Computed values

| Crystal | Symmetry | System | Method | Result | measured |
|---|---|---|---|---|---|
| monoclinic BaZn2(AsO4)2 | P21/c, monoclinic | - | r²SCAN | volume 16 Å³/atom | volume 15.90 Å³/atom (diffraction) |
| K2PbBe2F8 | R-3m | - | r²SCAN+rVV10 | density 4.48 g/cm³; energy above competing phases -14 meV/atom; cohesive energy 4.76 eV/atom | density 4.29 g/cm³ (palmierite type, X-ray diffraction) |
| orthorhombic Na2SiAs2 | Ibam, orthorhombic | atoms: as cut | G₀W₀@r²SCAN | theoretical band gap by G0W0 1.71 eV | - |
| trigonal thallium pyrovanadate | P-3m1, trigonal | - | HSE06, of the electrons alone, at long wavelengths | birefringence 0.148; refractive index 2.129 | - |
| stannite Cu2BeSnS4 | - | (001) slab | r²SCAN | ionization energy 4.8 eV | - |
| Nb5Pt3O | P63/mcm | - | r²SCAN | volume 15 Å³/atom | - |
| hexagonal ZnZr4N3 | P63/mmc, hexagonal | - | r²SCAN | shear modulus 99 GPa; Young's modulus 251 GPa | - |
| cubic LiPdGa2 | Fm-3m, cubic | (111) slab | r²SCAN | surface energy 0.8 J/m2 | - |
| triclinic CaMg4Fe3P16O48 | P-1, triclinic | - | r²SCAN+U | volume 12 Å³/atom | - |
| rhombohedral Li4Sn3Se8 | R-3m, rhombohedral | - | DD-r²SCANH with spin-orbit coupling | excess of the least direct gap over the band gap by DD-r2SCANH 0.05 eV | - |
| Ho3Er3MnBi2 | P-62m | (11-21) surface | r²SCAN | surface energy 1.1 J/m2 | - |
| rhombohedral aluminum carbide | - | - | rev-vdW-DF2 | formation energy -0.2 eV/atom | formation enthalpy -50 kcal/mol, or -0.31 eV/atom |
| orthorhombic lithium nickel vanadate | Imma, orthorhombic | - | r²SCAN+U | energy of the cheapest swap of two unlike atoms 0.14 eV | - |
| AgAsSe | Pnma | (011) surface | r²SCAN+rVV10 | surface energy 0.4 J/m2 | - |
| Ca7ZnSc16Se32 | C2/m | - | r²SCAN | bulk modulus 50 GPa | - |
| tetragonal Mg2SeS | P-4m2, tetragonal | - | HSE | volume 24 Å³/atom | - |
| orthorhombic Fe3Co5 | Cmmm, orthorhombic | (111) slab | r²SCAN | surface energy 2.8 J/m2 | - |
| monoclinic Sr2Ag2In | C2/c, monoclinic | - | r²SCAN | shear modulus 16 GPa; Young's modulus 43 GPa | - |
| tetragonal Fe4Al3Si | I4/mmm, tetragonal | - | r²SCAN | formation energy -0.2 eV/atom | - |
| In2SiS3 | P-1 | - | optB86b-vdW | density 3.89 g/cm³; energy above competing phases 16 meV/atom | - |
| orthorhombic FeCo2B | Pnma, orthorhombic | - | r²SCAN | formation energy -0.2 eV/atom | - |
| hexagonal trivanadium tetrasulfide | P63/m, hexagonal | nonmagnetic calculation | r²SCAN+rVV10 | formation energy -1.2 eV/atom | - |
| Pr2LuBi3 | P-3m1 | (10-12) surface | r²SCAN+rVV10 | work function 4.0 eV | - |
| triclinic TiSn4O10 | P-1, triclinic | - | r²SCAN | theoretical band gap 2.6 eV | - |
| L21 Fe2TiAl | - | (111) slab | r²SCAN | surface energy 2.2 J/m2 | - |
| monoclinic RhAl31Bi16Sb16 | C2, monoclinic | (210) slab | r²SCAN+rVV10 | surface energy 0.7 J/m2 | - |
| monoclinic Mg4Al | C2/m, monoclinic | (51-2) slab | r²SCAN+rVV10 | surface energy 0.8 J/m2 | - |
| rhombohedral Pt3Te2 | R32, rhombohedral | (10-11) slab | the study of adsorption in HSE06 (starting from r²SCAN's structures) | adsorption energy of H by HSE06 -0.12 eV; adsorption energy of CO by HSE06 -1.14 eV; adsorption energy of H less that of CO by HSE06 1.02 eV | - |
| L12 ScRh3 | - | (111) slab | r²SCAN+rVV10 | surface energy 2.3 J/m2 | - |
| Hf4ZrMnSb2 | I4/mcm | (110) surface, slab: large | r²SCAN | adsorption energy of O by r2SCAN -3.44 eV | - |
| rhombohedral InSb3Te6 | R3m, rhombohedral | - | r²SCAN+rVV10 | volume 32 Å³/atom | - |
| orthorhombic TiRh3Zn2 | Cmmm, orthorhombic | - | r²SCAN | shear modulus 86 GPa; Young's modulus 226 GPa | - |